mBEEF run on Ti3CoS6 in R-3 finished: calculated electronic band gap = 0.00 eV [observed: Co0.3333TiS2 (alloy): band gap = 0 eV (a metal, no gap)]
r²SCAN+rVV10 run on orthorhombic stannous selenide in Pnma, under +6.75% shear between [100] and [001] finished: electron effective mass m* = 0.22 m_e
LDA run on Sc4SbTe3 in Pmm2 finished: density of states within about 0.2 eV of the Fermi energy = 0.666 states/eV per atom
r²SCAN run on GaAl2N2As in P3m1, (10-10) biaxial strain, ε = +0.75% finished: V/N = 14.0 Å³ per atom
r²SCAN+SOC run on HfZr3SiC2 in Cmcm finished: calculated electronic band gap = 0.00 eV
PBEsol run on V2WN3 in P3, (0001) biaxial strain, ε = -1% finished: density of states within about 0.4 eV of the Fermi energy = 0.564 states/eV per atom, strain-induced change in total energy = 4.185 meV per atom, mean in-plane stress σ∥ (positive = tensile) = -7.020 GPa
r²SCAN run on Ca2AgBiS4 in P2/m, constrained to the Ca2AgBiSe4 lattice finished: calculated electronic band gap = 1.40 eV
MACE-MPA-0 (machine-learned potential) run on rock-salt columbium carbide, (110) biaxial strain, ε = +1.6% finished: strain-induced change in total energy = 10.51 meV per atom, mean in-plane stress σ∥ (positive = tensile) = 8.993 GPa
PBEsol run on TiHf2TaSi4 in Pmmm, uniaxial [100] strain of +0.75% finished: V/N = 15.9 Å³ per atom
r²SCAN+rVV10 run on vanadium(II) oxide (VO) in P4/nmm (remark: doubtful: it includes the strain energy of another functional's geometry) finished: formation energy per atom = -1.94 eV per atom [observed: VO (Fm-3m): formation enthalpy = -420 kJ/mol, or -2.18 eV/atom (298 K)]
PET-OMat-S (machine-learned potential) run on lutetium dicarbide (LuC2) in C2/m finished: formation energy per atom = -0.32 eV per atom [observed: LuC2 (I4/mmm): formation enthalpy = -117 kJ/mol (298 K)]
PBEsol run on LuGa2 in P6/mmm finished: density of states within about 0.2 eV of the Fermi energy = 0.357 states/eV per atom, avg. Fermi velocity vF = 7.004 10⁵ m/s, G_VRH = 52.06 GPa, polycrystalline Young's modulus (Hill) = 129.9 GPa, C11 = 167.2 GPa, C12 = 44.74 GPa
MACE-MPA-0 (machine-learned potential) run on WAlO4 in Cmmm, (001) biaxial strain, ε = +0.75% (remark: doubtful: it relaxed to a cell whose proportions differ from the given one's by over 8%) finished: strain-induced change in total energy = 1.306 meV per atom, mean in-plane stress σ∥ (positive = tensile) = 2.584 GPa
SevenNet-l3i5 (machine-learned potential) run on MnCo8 in I4/mmm finished: G_VRH = 74.92 GPa, polycrystalline Young's modulus (Hill) = 170.4 GPa, C11 = 238.8 GPa, C12 = -67.25 GPa, C13 = 59.26 GPa, C33 = 125.7 GPa
optB88-vdW run on rock-salt cadmium monoxide finished: V/N = 13.5 Å³ per atom [observed: volume = 12.94 Å³/atom (diffraction)]
r²SCAN run on Hf2Ni2AlAs in I-42d, uniaxial [001] strain of +2% (remark: doubtful) finished: mh* (harmonic average over directions) = 0.859 m_e